Simulation summary

Compound  Symmetry  System  Functional  Remark  Result  experiment
rhombohedral AlBN2  R3m  -1.5% uniaxial strain parallel to [0001]  r2SCAN  -  calculated E_g (direct) 4.519 eV  -
tetragonal Al4Ti5Zn  P4/mmm  -  PBEsol  -  DOS near E_F (about ±0.2 eV) 0.948 states/eV per atom; Voigt–Reuss–Hill shear modulus 63.68 GPa; polycrystalline Young's modulus (Hill) 162.5 GPa; C11 185.2 GPa; C12 79.11 GPa; C13 97.85 GPa  -
CaZn2Si2  I4/mmm  -  LDA  -  DOS near E_F (about ±0.4 eV) 0.220 states/eV per atom  -
Nb2MoCo  P4/mmm  +2.4% uniaxial strain along [001]  r2SCAN  without LO-TO splitting  maximum zone-center phonon frequency (no LO-TO splitting) 242 cm⁻¹  -
monoclinic AlGa3Sb2SnTe  Cm  -  LMBJ  -  direction-averaged hole mass m_h (harmonic mean) 0.239 mₑ  -
hexagonal B2Rh3Y  P6/mmm  -  PBEsol  -  DOS near E_F (about ±0.2 eV) 0.383 states/eV per atom; ħω_p (directional average) 4.923 eV; bare in-plane plasma frequency ω_p,ab 2.821 eV; c-axis Drude plasma frequency 7.536 eV; ⟨ρλ⟩ (orientational average) 12.45 10⁻¹⁶ Ω m²; ab-plane ρ × λ 30.81 10⁻¹⁶ Ω m²  -
rhombohedral MgS  R3m  -  r2SCAN-L  -  volume 22.2 Å³ per atom  MgS (Fm-3m): volume = 17.61 Å³/atom (diffraction)
tetragonal SiTiV  P4/nmm  +1% uniaxial strain parallel to [100]  WC  -  DOS near E_F (about ±0.2 eV) 0.533 states/eV per atom  -
orthorhombic BClSe  Amm2  -  LDA  -  volume 22.7 Å³ per atom  -
In4AlN2Sb3  R3m  -  HISS  -  DOS near E_F (about ±0.2 eV) 0.126 states/eV per atom  -
tetragonal AlMo2Ti3  P4/mmm  -  r2SCAN  -  phonon-induced electrical resistivity parallel to the basal plane at 300 K 21.69 micro-ohm cm; phonon-limited resistivity along the c axis at 300 K 108.0 micro-ohm cm; electron-phonon coupling strength λ 0.781; conduction-electron mean free path at 300 K 3.238 nm  -
rhombohedral Cl6Na2Ru  R-3  -  rVV10  -  total magnetic moment per atom 0.22 Bohr magnetons per atom  -
monoclinic CdMg3Se4  Cm  -  HSE06  -  calculated E_g 2.98 eV  -
rhombohedral CdTe7Zn6  R3m  -  r2SCAN  -  volume 29.5 Å³ per atom  -
trigonal GaGe5  P-3m1  -  r2SCAN  -  DOS near E_F (about ±0.2 eV) 0.440 states/eV per atom; ħω_p (directional average) 11.72 eV; bare in-plane plasma frequency ω_p,ab 12.02 eV; c-axis Drude plasma frequency 11.09 eV; ⟨ρλ⟩ (orientational average) 5.630 10⁻¹⁶ Ω m²; ab-plane ρ × λ 5.267 10⁻¹⁶ Ω m²  -
trigonal H6Li2O6Pt  P-3  under biaxial strain of -0.75% in the (0001) plane  HSE06+D3  -  volume 7.2 Å³ per atom  -